Computed values

At the HSE06 level, YCsO2 (space group P63/mmc, no. 194) shows a magnetic moment per atom of 0.0 μ_B/atom. According to r2SCAN, ErS2 (space group P4/nmm, no. 129) has a formation energy of -1.9 eV per atom. At the HSE06 level, Hg2TeSe (space group R3m, no. 160) shows a calculated band gap of 0.0 eV. At the r2SCAN level, Pb2NaRbSe3 (space group P-1, no. 2) shows a formation energy of -0.9 eV per atom. According to r2SCAN, Ba3Mn4Rh2As6 (space group I4/mmm) has a formation energy of -1.0 eV per atom. At the PBE level, MnTi2Si2 (space group P4/mbm, no. 127) shows a largest atom-resolved magnetic moment of 1.67 μB, a saturation magnetic polarisation Js of 0.22 T, a magnitude of the spin polarisation P at the Fermi energy of 18 % and an energy gain of the FM state over the most stable alternative spin configuration of 13 meV per magnetic atom. According to r2SCAN, MgCa2P2 (space group Pnma, no. 62) has a formation energy of -1.2 eV per atom. At the r2SCAN level, InCu2Ca2 (space group Immm, no. 71) shows a mean atomic volume of 22 Å³/atom. At the HSE06 level, Rb2SF6 (space group C2/m) shows a calculated band gap of 6.3 eV. According to PBE, calcium bromide chloride (space group P21/c, no. 14) has a formation energy of -2.3 eV per atom. According to r2SCAN, Mn2NaN3 (space group C2, no. 5) has a formation energy of -0.3 eV per atom. At the r2SCAN level, In2CdRbP3 (space group P3m1, no. 156) shows a calculated band gap of 0.7 eV. According to r2SCAN, RhLi6Br8 (space group I4/mmm, no. 139) has a theoretical density of 3.99 g cm⁻³, an energy above the convex hull of competing phases of 45 meV per atom and a cohesive energy of the solid of 3.16 eV per atom. At the r2SCAN level, I2O5 (space group P21/c) shows a formation energy of -0.2 eV per atom. Experimentally, I2O5 (P21/c) has a formation enthalpy of -158.1 kJ/mol (298 K). According to r2SCAN, AlPt2NaO6 (space group P63/mcm, no. 193) has a formation energy of -1.5 eV per atom. According to r2SCAN, Hf2Sn2Se5S (space group Pmn21) has a formation energy of -1.1 eV per atom. At the r2SCAN+rVV10 level, rhombohedral rubidium germanium iodide shows a mean atomic volume of 41 Å³/atom. Experiment gives RbGeI3 (Pm-3m) a volume of 43.07 Å³/atom (diffraction). According to r2SCAN, CaPt4Ga2 (space group I4/mcm) (no spin) has a formation energy of -0.7 eV per atom. According to r2SCAN+U, NiMn2F6 (space group P2/m) has a largest atom-resolved magnetic moment of 4.26 μB, a saturation magnetic polarisation Js of 0.84 T and an energy gain of the FM state over the most stable alternative spin configuration of -23 meV per magnetic atom. At the PBE level, Pt3Th2Cl14 (space group C2/m) shows a calculated band gap of 1.8 eV. According to r2SCAN, InTlNa (space group P63mc, no. 186) has a magnetic moment per atom of 0.0 μ_B/atom. At the r2SCAN+U level, CrMgSiO4 (space group Imma, no. 74) shows a formation energy of -2.7 eV per atom. According to r2SCAN, gadolinium arsenide (space group Fm-3m, no. 225) has a theoretical density of 7.56 g cm⁻³, a cohesive energy of the solid of 5.19 eV per atom and a density of states at the Fermi energy of 0.076 per eV per atom. According to r2SCAN+D4, arsenic pentafluoride (space group P63/mmc, no. 194) has a theoretical density of 3.32 g cm⁻³ and an energy above the convex hull of competing phases of -226 meV per atom.